Computed values

HSE06 hybrid DFT gives AgCuHgSnTe₄ (space group I4̄, #82) a calculated least direct gap of 0.29 eV.
HSE06 hybrid DFT predicts that wurtzite CdTe (space group P63mc) has a calculated least direct gap of 1.61 eV. In the lab, CdTe (P63mc) shows a band gap of 1.47 eV (film, UV-Vis absorption).
r²SCAN+U gives Li5Ni2Fe5O12 (space group P2/m) a calculated least direct gap of 2.49 eV.
HSE06 hybrid DFT predicts that La₃FeO₆ (space group Cmc2₁, #36) has a calculated least direct gap of 4.73 eV.
HSE06 hybrid DFT predicts that Sr₃B₂S₆ (space group C2/c, #15) has a calculated least direct gap of 3.28 eV.
HSE06 hybrid DFT gives AgTaF₆ (space group P4₂/mcm, #132) a calculated least direct gap of 5.48 eV.
HSE06 hybrid DFT gives SiClF3 (space group Cmc21) a calculated least direct gap of 8.04 eV.
r²SCANh predicts that Rb3AsS3 (space group P213) has a calculated least direct gap of 3.53 eV, a calculated band gap with spin-orbit coupling of 3.50 eV, a density of 3.03 g/cm³ and an energy above competing phases of -68 meV/atom.
HSE06 hybrid DFT gives Mg₄SiS₆ (space group Cc, #9) a calculated least direct gap of 3.81 eV.
HSE06 hybrid DFT gives ordered Sr₀.₇₅Ca₀.₂₅S (space group Cmmm, #65) a calculated least direct gap of 3.41 eV.
HSE06 hybrid DFT gives LiCaPaF₈ (space group I4̄, #82) a calculated least direct gap of 6.50 eV.
HSE06 hybrid DFT predicts that In₃VO₆ (space group Ia3̄, #206) has a calculated least direct gap of 2.23 eV, a density of 6.61 g/cm³ and an energy above competing phases of 34 meV/atom.
HSE06 hybrid DFT predicts that AuInO₂ (space group P6₃/mmc, #194) has a calculated least direct gap of 2.47 eV and a calculated band gap with spin-orbit coupling of 0.96 eV.
HSE06 hybrid DFT predicts that BaAg₂SiTe₄ (space group I4̄2m, #121) has a calculated least direct gap of 0.61 eV and a calculated band gap with spin-orbit coupling of 0.64 eV.
HSE06 hybrid DFT predicts that Er₃ScS₆ (space group P2₁/m, #11) (remark: 4f levels left out) has a calculated least direct gap of 1.82 eV.
HSE06 hybrid DFT predicts that Mg2InPN4 (space group Pmn21) has a calculated least direct gap of 3.24 eV.